| crystal | symmetry | functional | cell volume per atom [A^3/atom] | lab value |
|---|---|---|---|---|
| triclinic LiAsP2O7 | P-1, No. 2 | DFT (r2SCAN) | 14.1 | - |
| MgGa2Se4 | P-3m1 | r2SCAN+rVV10 | 24.0 | - |
| orthorhombic Y2GaSn3 | Amm2, No. 38 | DFT (r2SCAN) | 25.4 | - |
| Hg(NH2)Cl | Pmma | r2SCAN+rVV10 | 14.9 | - |
| tetragonal LaTh | P4/mmm, No. 123 | DFT (r2SCAN) | 33.8 | - |
| monoclinic Na2PbMgO4 | P2/m, No. 10 | DFT-PBEsol | 12.1 | - |
| monoclinic CsCuF4 | C2/c, No. 15 | r2SCAN+rVV10 | 16.1 | - |
| BaMo6S8 | R-3 | DFT (r2SCAN) | 20.1 | volume 19.54 Å³/atom (177 K, diffraction) |
| hexagonal Na2O | P6_3mc, No. 186 | DFT (r2SCAN) | 13.8 | Na2O (Fm-3m): volume 14.25 Å³/atom (diffraction) |
| trigonal Tl2SeO3 | P-3, No. 147 | r2SCAN+rVV10 | 20.0 | - |
| monoclinic RaSrMg2S4 | Cm, No. 8 | r2SCAN+rVV10 | 25.5 | - |
| CdSn2Se3 | P-3m1 | DFT (r2SCAN) | 25.9 | - |